DFT results

At the DFT-PBEsol level, MgCuSe<sub>2</sub> [#31] shows a calculated band gap of 0.00 eV.

According to MS2, SrCaTi2O6 [I-42m] has a calculated band gap of 2.60 eV.

At the HSEsol level, HfZrGe<sub>2</sub>O<sub>8</sub> [#12] (in the unit cell of HfZrTi<sub>2</sub>O<sub>8</sub>) shows a calculated band gap of 2.77 eV.

At the HSE06@PBE level, a 2D sheet of GeS (in the unit cell of GeSe) shows a calculated band gap of 2.38 eV.

At the DFT-PBE level, 4H diamond (C) shows a calculated band gap of 4.53 eV. When C (phase not stated) is measured, the band gap is 5.5 eV (293 K, insulating carbon).

According to DFT-HSE06, YScAl<sub>2</sub>O<sub>6</sub> [#164] has a calculated band gap of 5.48 eV.

According to HSE06@PBE, a two-dimensional (2D) nanosheet of AlCl₃ (-2% biaxial strain in its plane) has a calculated band gap of 7.06 eV.

At the DFT-PBE level, RuGa [#62] (in the unit cell of AuGa) shows a calculated band gap of 0.00 eV.

At the DFT-r2SCAN level, TaW3CN3 [P3m1] shows a calculated band gap of 0.00 eV.

At the DFT (LDA) level, VReS₂Se₂ [P3m1] (on the lattice of MoReS2Se2) shows a calculated band gap of 0.00 eV.

According to DFT-HSE06, ScAlN<sub>2</sub> [#123] has a calculated band gap of 1.86 eV.

According to DFT-r2SCAN, LaAlO<sub>3</sub> [#140] has a calculated band gap of 4.05 eV. Experiment gives LaAlO3 (perovskite) a band gap of 5.6 eV (d-state bandgap).

At the DFT-HSE06 level, trigonal Mg₃SSeTe [P3m1] shows a calculated band gap of 2.29 eV.

According to HSE06@PBE, Zn2SnGeO6 [R3] (+2% biaxial strain in the (0001) plane, other dimensions held) has a calculated band gap of 3.02 eV.

At the DFT-PBE level, ZrTaSiSn [#47] (pressurized to 12 GPa) shows a calculated band gap of 0.00 eV.

At the DFT-PBE level, Cd<sub>4</sub>ZnSe<sub>4</sub>Te [#160] shows a calculated band gap of 0.00 eV.

According to DFT-r2SCAN, BaCaTi<sub>2</sub>O<sub>6</sub> [#123] (ε<sub>biax</sub> = +3% in the (110) plane) has a calculated band gap of 2.00 eV.

At the HSEsol level, Cu<sub>4</sub>Cd<sub>4</sub>AsP<sub>3</sub> [#215] shows a calculated band gap of 0.00 eV.

At the GW (G0W0@PBE) level, Na3As-type Na<sub>3</sub>Sb shows a calculated band gap of 1.01 eV. When it is measured, the band gap is 1.1 eV (hexagonal, Na3As type, n-type).

According to DFT-PBEsol, LiInHf<sub>2</sub>O<sub>6</sub> [#25] (pressurized to 3 GPa) has a calculated band gap of 2.24 eV.

According to DFT-PBEsol, wurtzite AlSb has a calculated band gap of 0.96 eV. In experiments on AlSb (F-43m), the band gap is 1.65 eV (indirect).

At the HSE06@PBE level, 8H-ZnS [#186] (ε<sub>biax</sub> = -1% in the (0001) plane) shows a calculated band gap of 3.45 eV. Measurements on unstrained ZnS (8H, P63mc) find a band gap of 3.83 eV.

According to HSE03, Ga<sub>5</sub>AlN<sub>4</sub>As<sub>2</sub> [#156] (shear strain of +2.25% between the [0001] and [1-100] directions) has a calculated band gap of 0.00 eV.

According to PBEsol0, CaFCl [P4/nmm] (+1.5% biaxial strain in the (001) plane, other dimensions held) has a calculated band gap of 7.87 eV.

According to DFT-PBE, a 2D sheet of InSe has a calculated band gap of 1.45 eV.

According to DFT-PBEsol, a 2D sheet of HfTiS<sub>6</sub> (strained +1% along both in-plane axes) has a calculated band gap of 0.56 eV.

At the GW (G0W0@PBE) level, WSSe [R3m] shows a calculated band gap of 1.17 eV. Experimentally, WSSe (R3m) has an optical gap of 1.84 eV (film, 1 layer, photoluminescence band centre).

At the PBE0@PBE level, PbHfMoO6 [F-43m] shows a calculated band gap of 3.74 eV.

According to DFT (LDA), AgCrSSe [R3m] (+1.5% uniaxial strain along [0001]) has a calculated band gap of 0.33 eV.

At the DFT-PBEsol level, Sn<sub>4</sub>Ge<sub>3</sub>Si<sub>5</sub> [#8] (pressurized to 4 GPa) shows a calculated band gap of 0.00 eV.

At the DFT-PBE level, LaTiO3 [P3m1] (on the lattice of LaScO3) shows a calculated band gap of 0.00 eV. Measurements on unstrained LaTiO3 (phase not stated) find a band gap of 0.2 eV (antiferromagnetic insulating state, below 125 K).

According to DFT-r2SCAN, GeBi<sub>2</sub>S<sub>2</sub>Te<sub>2</sub> [#160] has a calculated band gap of 0.18 eV.